First-principles data

With HSE, we obtain for MgIn2SiP4 (Pc) a calculated smallest direct gap of 2.02 eV.

With r²SCAN, we obtain for Ba6Pd (P21/m) a volume per atom of 57.0 Å3/atom.

With GGA-PBE, we obtain for UMn4P2 (P42/mnm) a volume per atom of 13.2 Å3/atom.

With r²SCAN, we obtain for Rh4Cu2P3 (I4/mmm) an E_form of -0.56 eV atom⁻¹.

Calculations on CsCd2Zn2Sb3 (P63/mmc) with r2SCAN+rVV10 yield a magnetic moment per atom of 0.00 μ_B/atom.

With r2SCAN+rVV10, we obtain for CsBeCl3 (P31) a volume per atom of 26.7 Å3/atom.

Calculations on SrMnO2 (P63mc) with r²SCAN yield a net magnetization after relaxing the spin orientations of 0.00 T and a net magnetization per magnetic atom after relaxation of the spin directions of 0.00 μ_B.

Calculations on AgAuS (C2/m) with HSE yield a calculated smallest direct gap of 1.40 eV and a calculated E_g (with SOC) of 1.30 eV.

Calculations on Sr2Cr(BO3)2 (C2/m) with r2SCAN+rVV10 yield a modulus of rigidity of 43 GPa.

With GGA-PBE, we obtain for LaY2C (R-3m) a magnetic moment per atom of 0.15 μ_B/atom.

Calculations on aluminum oxybromide (Pmmn) with HSE yield a calculated bandgap energy of 5.36 eV.

Calculations on MgFe2As (Cmcm) with r²SCAN yield an E_form of -0.20 eV atom⁻¹.

With r²SCAN, we obtain for U2Mn3FeGe4 (P4/nmm) an E_form of -0.35 eV atom⁻¹.

Calculations on K2Fe2O3Se (C2) with r²SCAN yield a magnetic moment per atom of 0.00 μ_B/atom.

With GGA-PBE, we obtain for Ge2SiO6 (I-42d) an E_form of -1.98 eV atom⁻¹.

Calculations on MgBeF4 (Pmn21) with GGA-PBE yield a mass density of 2.84 g/cc, an energy above the convex hull of competing phases of 52 meV per atom and a crystal binding energy relative to isolated atoms of 4.98 eV atom⁻¹.

Calculations on CaMnO2 (R-3m) with r²SCAN yield a magnetic moment per atom of 0.00 μ_B/atom.

Calculations on Pt2HfIn (P63/mmc) with r²SCAN yield a mass density of 15.09 g/cc, an energy above the convex hull of competing phases of 131 meV per atom, a crystal binding energy relative to isolated atoms of 5.87 eV atom⁻¹ and an electronic density of states at the Fermi level N(E_F) of 0.18 per eV per atom.

Calculations on SrYAgS3 (C2/m) with r2SCAN+rVV10 yield an E_form of -1.85 eV atom⁻¹.

Calculations on Co2Ni2Be (I4/mmm) with r²SCAN yield a magnetic moment per atom of 0.00 μ_B/atom.

Calculations on NaEuPO4 (P3m1) with r2SCAN+rVV10 (remark: the magnetic order is undecided) yield a magnetic moment per atom of 1.00 μ_B/atom.

With r2SCAN, on the structure from HSE06, we obtain for SrAg2SiSe4 (I-42m) a r2SCAN electronic dielectric constant ε_∞ of 6.58.

With GGA-PBE, we obtain for ScCo2Al (Fm-3m) an E_form of -0.50 eV atom⁻¹.

With r²SCAN, we obtain for NpMn2Si2 (Immm) a magnetic moment per atom of 0.00 μ_B/atom.

With r2SCAN+D3, we obtain for TeSe2 (P2) a calculated bandgap energy of 0.79 eV.

Calculations on CsPbBiF6 (Cmcm) with r²SCAN yield a mass density of 6.52 g/cc, an energy above the convex hull of competing phases of 24 meV per atom and a crystal binding energy relative to isolated atoms of 3.90 eV atom⁻¹.

With r2SCAN+U, we obtain for Mn4OF6 (P42/nmc) a volume per atom of 12.0 Å3/atom.

Calculations on NaCu2O3 (Cmmm) with GGA-PBE yield a volume per atom of 12.7 Å3/atom.

Calculations on LaYCoMnO6 (P-1) with r²SCAN yield a magnetic moment per atom of 0.60 μ_B/atom.

Experimentally, Rb2ThSi3O9 (P63/m) has a volume of 16.34 Å³/atom (293 K, diffraction). With r²SCAN, we obtain for Rb2ThSi3O9 (P63/m) a volume per atom of 16.4 Å3/atom.

Calculations on CaSn(BO3)2 (R-3c) with r²SCAN yield a magnetic moment per atom of 0.00 μ_B/atom.

Calculations on EuNbO2N (Pmc21) with r²SCAN yield a largest local moment of 6.58 μ_B, a volume magnetization μ_0M of 0.00 T, a magnitude of the spin polarisation P at the Fermi energy of 0.0 % and an energy gain of the FM state over the most stable alternative spin configuration of -8 meV per magnetic atom.